Computed values

formula; symmetry; case; method; remark; result; measured
In2AlN2As; I-4m2; -; PET-OMAD-S (machine-learned potential); -; "modulus of rigidity (Hill average) 28.22 GPa; Hill-averaged Young's modulus 78.06 GPa; elastic stiffness coefficient c11 149.6 GPa; elastic stiffness coefficient c12 95.39 GPa; elastic stiffness coefficient c13 97.05 GPa; elastic stiffness coefficient c33 126.5 GPa"; -
TiIr3; I4/mmm, #139; -; GGA-PBEsol; -; "mass density 18.32 g/cm³; avg. NN distance rNN 2.712 Å; lattice parameter a 3.836 Å; cell length c 7.694 Å; Ir-site bond length averaged over the 12 nearest neighbours 2.715 Å"; -
CaAl2Si2-type BaMg2As2; -; -; HSE06@PBE; -; calculated VBM–CBM gap 1.70 eV; -
InGaO3 II; -; +1.6% uniaxial strain along [0001], other dimensions held; PET-OMat-S (machine-learned potential); without LO-TO splitting; highest-frequency Γ mode without LO–TO splitting 600 cm⁻¹; -
ZrScRu2; P4/mmm, #123; -; GGA-PBEsol; -; volume 16.3 Å³/atom; -
zinc-blende BP; F-43m; +2.4% biaxial strain in the (001) plane; DFT-LDA; -; electron effective mass m* 0.32 m₀; unstrained BP (zincblende, F-43m): electron mass = 0.67 m_e (300 K)
sphalerite (ZnS); -; +3% uniaxial strain along [001], other dimensions held; DFT-LDA; -; electron effective mass m* 0.16 m₀; unstrained ZnS (cubic, F-43m): electron mass = 0.34 m_e
zinc-blende GaSb; F-43m; -; GGA-PBEsol; -; "modulus of rigidity (Hill average) 30.87 GPa; Hill-averaged Young's modulus 77.26 GPa; elastic stiffness coefficient c11 81.02 GPa; elastic stiffness coefficient c12 37.22 GPa; elastic stiffness coefficient c44 38.84 GPa; νH 0.252"; shear modulus = 35.4 GPa (zincblende, isotropic polycrystal average), Young's modulus = 88 GPa (zincblende, isotropic polycrystal average), C11 = 88.3 GPa, C12 = 41.43 GPa (zinc blende), C44 = 43.2 GPa (cubic), Poisson's ratio = 0.248 (isotropic average of measured elastic constants)
Ti; P6/mmm, #191; at 12 GPa; GFN1-xTB (tight binding); -; lowest q = 0 optical phonon frequency ν_opt (minus sign if imaginary) -79.09 cm⁻¹; -
delta-AuSn; P63/mmc; +3% biaxial strain in the (11-20) plane; r²SCAN; -; volume 23.4 Å³/atom; unstrained AuSn (P63/mmc): volume = 22.35 Å³/atom (diffraction)
zinc-blende GaAs; F-43m; -1.5% biaxial strain in the (001) plane; PBE+D4; -; "strain energy Es 3.755 meV atom⁻¹; mean in-plane stress (negative in compression) -1.789 GPa"; -
ordered Zr0.5Ti0.5N; P4/mmm, #123; 1 + 1 superlattice; r²SCAN; -; electrical resistivity at 300 K 26.0 μΩ cm; -